1. Cd2SeTe (Cm): HSE06 calculated max. energy gap near EF 1.315 eV, calculated HOMO-LUMO gap 1.315 eV
2. orthorhombic perovskite strontium hafnate (Pnma): HSE06 calculated max. energy gap near EF 5.852 eV, calculated HOMO-LUMO gap 5.852 eV; vs observed: SrHfO3 (Pnma): band gap = 6.1 eV (film, spectroscopic ellipsometry)
3. MnLi2TeO6 (C2), neutral Li-site vacancy (V_Li) (6-fold site), 30-site supercell: RS-DDH calculated max. energy gap near EF 2.859 eV, calculated HOMO-LUMO gap 0.000 eV, total spin moment ms of the cell 8 μ_B, largest single-site spin moment (m_max) 2.925 μ_B
4. LiCd2GaSe4 (I-4), Na substituting for Li, 1 in 4: HISS calculated max. energy gap near EF 2.574 eV, calculated HOMO-LUMO gap 2.574 eV
5. AlPt2Hf2Sb (Fdd2), neutral Hf-site vacancy (V_Hf), 24-site supercell: GAM calculated max. energy gap near EF 0.665 eV, calculated HOMO-LUMO gap 0.000 eV
6. MoY2Ba3O9 (P-3m1), neutral Ba-site vacancy (V_Ba) (site 1 of 2), 30-site supercell: DD-r2SCANH calculated max. energy gap near EF 1.719 eV, calculated HOMO-LUMO gap 0.000 eV, total spin moment ms of the cell 2 μ_B, largest single-site spin moment (m_max) 0.397 μ_B
7. Hg3Cd5Se6Te2 (P1), neutral Se-site vacancy (V_Se) (site 1 of 6), 32-site supercell: AM05 calculated max. energy gap near EF 0.623 eV, calculated HOMO-LUMO gap 0.623 eV
8. pyrite-type zinc peroxide, Pd substituting for Zn (Pd_Zn), on 1 of 16 sublattice sites: DD-r2SCANH calculated max. energy gap near EF 4.703 eV, calculated HOMO-LUMO gap 4.703 eV, total spin moment ms of the cell 2 μ_B, largest single-site spin moment (m_max) 1.439 μ_B; vs observed: ZnO2 (Pa-3): band gap = 4.6 eV (nanostructure, optical absorption)
9. In4CdSb4Se (Cm): HSE06 calculated max. energy gap near EF 0.298 eV, calculated HOMO-LUMO gap 0.298 eV
10. Hf2SnS6, sheet: r2SCAN calculated max. energy gap near EF 1.184 eV, calculated HOMO-LUMO gap 1.184 eV
11. Zn2In3AlO8 (R-3m), neutral Al-on-In antisite, 28-atom cell: PBEsol calculated max. energy gap near EF 1.665 eV, calculated HOMO-LUMO gap 1.665 eV
12. double perovskite strontium aluminum niobate: HSE06 calculated max. energy gap near EF 4.516 eV, calculated HOMO-LUMO gap 4.516 eV
13. InSn2SbSe5 (P21), Tl substituting for Sn (Tl_Sn) (2-fold site), on 1 of 8 sublattice sites: HSE06 calculated max. energy gap near EF 1.121 eV, calculated HOMO-LUMO gap 0.000 eV
14. CoCaF5 (C2/c), neutral Co interstitial (Co_i), 28-site supercell: HSE06 (remark: not the ground state; doubtful: the result may owe much to the strain of another method's geometry) calculated max. energy gap near EF 0.861 eV, calculated HOMO-LUMO gap 0.071 eV
15. SnGeTe2 (Pm): HSEsol+SOC calculated max. energy gap near EF 0.487 eV, calculated HOMO-LUMO gap 0.487 eV
16. Nb2AlScO8 (Cm), Se substituting for O (Se_O) (site 5 of 8), on 1 of 32 sublattice sites: HSE06 calculated max. energy gap near EF 2.738 eV, calculated HOMO-LUMO gap 2.738 eV